Task: estimate the r2SCAN result for TlCuBr₄ [P4/m].
Answer: magnetic moment 0.00 μB/atom

Task: estimate the r2SCAN result for LiMn₃P₂ [P4̄m2].
Answer: V/N 15.6 Å3/atom

Q: What does r2SCAN give for iron sesquioxide (Fe₂O₃) [R3̄]?
A: The V/N is 10.5 Å3/atom.
In experiments on Fe2O3 (R-3c), the volume is 10.09 Å³/atom (diffraction).

Q: What does LDA give for Na₂PdSb₂ [Cmcm]?
A: The E_f is -0.41 eV per atom.

Q: What does r2SCAN+rVV10 give for NaNi₂AlO₆ [C2/m]?
A: The bulk modulus B is 89 GPa.

Task: estimate the r2SCAN result for Sc₂Al₃Si [Amm2].
Answer: computed band-gap energy 0.00 eV

Task: estimate the r2SCAN result for TmPt₅ [F4̄3m].
Answer: density 18.48 g cm⁻³, energy relative to the most stable decomposition products 95 meV/atom and density of states at the Fermi level 0.81 per eV per atom

Task: estimate the r2SCAN+U result for MnVSiO₅ [Cc].
Answer: E_f -2.57 eV per atom